Calculated properties

Q: What does DFT (PBEsol) give for bct In?
A: The density of states within about 0.2 eV of the Fermi level is 0.452 states/eV per atom and the mean Fermi velocity is 14.58 10⁵ m/s.

Task: estimate the HSE06@PBE result for a 2D sheet of BiSrS2F (space group #129) (number of layers: 1).
Answer: electron affinity 4.2 eV

Q: What does rev-vdW-DF2 give for a 2D sheet of SnGeSeTe (space group #26) (number of layers: 1) (remark: doubtful)?
A: The ionization potential is 4.4 eV.

Task: estimate the DFT (PBE) result for tetragonal SrTiO3 (space group I4/mcm).
Answer: shear modulus (Hill average) 87.73 GPa, Young's modulus (Hill average) 224.1 GPa, elastic constant C11 299.3 GPa, elastic constant C12 81.57 GPa, elastic constant C13 109.8 GPa and elastic constant C33 309.8 GPa
Experiment gives SrTiO3 (Pm-3m) a Young's modulus of 285 GPa. Experiment gives SrTiO3 (perovskite, Pm-3m) a shear modulus of 117 GPa (isotropic aggregate).

Task: estimate the DFT (PBEsol) result for a (11-20)-oriented surface of NbYN2S (space group #187) (5.5 Å thick layer).
Answer: surface energy 1.0 J/m²

Task: estimate the AM05 result for Sn2Ni3Au2 (space group #12) (remark: doubtful: it includes the strain energy of another functional's geometry).
Answer: energy of formation 0.1 eV per atom

Q: What does DFT (PBE) give for a (0 1 0)-oriented surface of GaAlScN3 (space group #15) (9.3 Å thick layer)?
A: The surface energy is 1.7 J/m².

Task: estimate the DFT (PBEsol) result for a (11-20)-oriented surface of NiPdCo (space group #156) (7.8 Å thick layer).
Answer: work function 4.6 eV

Task: estimate the DFT (PBEsol) result for a (1 1 0)-oriented surface of ordered Ga0.5Al0.5As (space group #31) (7.2 Å thick layer).
Answer: calculated smallest direct gap 0.865 eV

Q: What does DFT (PBE) give for a neutral Al-on-V antisite in TiVAl2O6 (space group R-3) (40-atom cell)?
A: The net spin moment of the cell is 10 μB and the largest spin moment on one atom is 1.782 μB.

Task: estimate the DFT-LDA result for a (1 0 0)-oriented surface of SnNi3 (space group #59) (10.5 Å thick layer).
Answer: calculated band gap 0.0 eV
Experimentally, bulk SnNi3 (P63/mmc) has a band gap of 0 eV (a metal, no gap).

Task: estimate the r2SCAN meta-GGA result for neutral antisite Nb on the Hf sublattice (NbHf) in NbZrHfN3 (space group #44) (30-atom supercell, elemental reference states) (remark: doubtful).
Answer: defect formation energy 1.4 eV

Task: estimate the DFT (PBE) result for a neutral Ni vacancy in NiAl2 (space group I4/mmm) (27-atom cell, Ni-rich) (remark: doubtful: it includes the strain energy of another functional's geometry).
Answer: defect formation energy 1.8 eV

Q: What does HSE03 give for MnMgK2F6 (space group #12)?
A: The calculated band gap is 5.1 eV.

Task: estimate the DFT (PBEsol) result for GaNiNa2F7 (space group #74) (remark: not the ground state).
Answer: highest zone-centre vibration of the computed cell 571.7 cm⁻¹ and largest spin moment on one atom 1.638 μB

Task: estimate the DFT (PBE) result for a (1 1 0)-oriented surface of PtLi2Sb (space group #216) (9.0 Å thick layer).
Answer: surface energy 0.6 J/m²

Task: estimate the DFT-LDA result for a (0 1 0)-oriented surface of Pb2SnS3 (space group #71) (8.8 Å thick layer).
Answer: surface energy 0.4 J/m²

Q: What does SCAN give for a 2D sheet of β-GaSe (space group #194) (2L)?
A: The ionization potential is 5.7 eV.
As measured, GaSe (P-6m2) has an ionisation energy of 5.4 eV (ultraviolet photoemission in ultrahigh vacuum).

Q: What does PBE+U give for Cu4SO (space group P-43m)?
A: The mean electron mass is 0.48 electron masses.

Task: estimate the r2SCAN meta-GGA result for a (11-20)-oriented surface of GaInNAs (space group #156) (7.6 Å thick layer).
Answer: ionization potential 5.3 eV

Task: estimate the PET-MAD-S 1.6 (machine-learned potential) result for ordered In0.5Al0.5P (space group #8).
Answer: bulk modulus 71 GPa

Task: estimate the DFT (PBEsol) result for As incorporated on the C sublattice (AsC) in Si2CGe (space group #156) (substituted fraction x = 1/9).
Answer: density of states within about 0.4 eV of the Fermi level 0.227 states/eV per atom

Q: What does DFT (PBE) give for Hg3CdSe2Te2 (space group #35)?
A: The shear modulus (Hill average) is 12.95 GPa, the Young's modulus (Hill average) is 34.88 GPa, the Poisson's ratio (Hill average) is 0.347, the longitudinal speed of sound in a polycrystal is 2.815 km/s, the transverse speed of sound in a polycrystal is 1.363 km/s and the elastic Debye temperature is 141.4 K.

Task: estimate the HSE06 hybrid DFT result for a 2D sheet of CdPO3.
Answer: calculated band gap 3.2 eV

Task: estimate the rev-vdW-DF2 result for ordered Sb2Se0.5Te2.5 (space group #12).
Answer: lattice constant a 20.27 Å, lattice constant b 4.271 Å, lattice constant c 7.392 Å, density 6.294 g/cm³, mean distance to the nearest neighbour 3.030 Å and β of the conventional cell 96.94 °

Task: estimate the HSE06@PBE result for a (1 1 0)-oriented surface of cubic CdF2 (9.7 Å thick layer).
Answer: calculated band gap 4.8 eV
When bulk CdF2 (Fm-3m) is measured, the band gap is 8.0 eV (approximate value).

Task: estimate the HSEsol result for the (10-10) surface of NiAs-type MgTe (space group P63/mmc) (11.0 Å film).
Answer: electron affinity 4.1 eV

Task: estimate the SevenNet-0 (machine-learned potential) result for HFeSe2 (space group #62).
Answer: bulk modulus 53 GPa

Q: What does DFT (PBEsol) give for a (1 1 0)-oriented surface of B2 SiCo (17.7 Å thick layer)?
A: The work function is 4.9 eV.
Experiment gives SiCo (P213) a work function of 4.87 eV (polycrystal).

Task: estimate the DFT (PBEsol) result for a (1 1 0)-oriented surface of tetragonal MoB (5.5 Å thick layer).
Answer: density of states within about 0.4 eV of the Fermi level 0.551 states/eV per atom

Q: What does DFT (PBE) give for a (11-20)-oriented surface of AlGaNAs (space group #156) (7.2 Å thick layer)?
A: The electron affinity is 4.5 eV.

Task: estimate the DFT (PBEsol) result for a (001) thin film of InCl (~9 Å thick, outermost In replaced by Li).
Answer: ionization potential 5.9 eV